{"formula": "gallium telluride Ga2Te5", "sg": "I4/m", "case": "+1.2% uniaxial strain along [001]", "xc": "PET-OMAD-S (machine-learned potential)", "strain-induced change in total energy [meV atom⁻¹]": 0.864, "σ_uniaxial (tensile > 0) [GPa]": 0.778}
{"formula": "Cd2HgSe3", "sg": "Cc", "case": "-1.5% biaxial strain in the (001) plane", "xc": "MACE-MPA-0 (machine-learned potential)", "min. optical phonon freq. at Γ (imag. as negative) [cm-1]": 24.64}
{"formula": "LuAu2GaS4", "sg": "I-4", "xc": "PBEsol", "remark": "doubtful", "relative permittivity ε_r (electronic contribution, averaged over directions)": 8.883, "n_avg (long-wavelength limit, mean over directions)": 2.981}
{"formula": "Ti-Zn-Cd compound Ti3Zn2Cd", "sg": "Cmmm", "xc": "HSE06", "N(E) within ~0.2 eV of E_F [states/eV per atom]": 0.430, "spin polarisation of the electronic states near the Fermi level [%]": 17.84, "maximum site-projected spin moment [Bohr magnetons]": 0.997}
{"formula": "Pb2AlTaO6", "sg": "R-3", "xc": "rMS-RPBEl", "formation enthalpy [eV/atom]": -2.01}
{"formula": "cadmium boride Cd2B", "sg": "P-3m1", "case": "on the lattice of Mg2B", "xc": "PBEsol", "remark": "without LO-TO splitting", "top zone-centre optical mode [cm-1]": 566}
{"formula": "calcium platinum hydride Ca2PtH4", "sg": "I4/mmm", "xc": "B3PW91", "mean atomic volume [Å3/atom]": 12.4}
{"formula": "WSSe", "sg": "R3m", "case": "+1% biaxial strain in the (0001) plane", "xc": "GFN1-xTB (tight binding)", "remark": "doubtful: it relaxed to a cell whose proportions differ from the given one's by over 8%", "calculated energy band gap [eV]": 1.45, "measured": "WSSe (R3m): optical gap 1.77 eV (film, 1 layer, 295 K, micro-photoluminescence peak)"}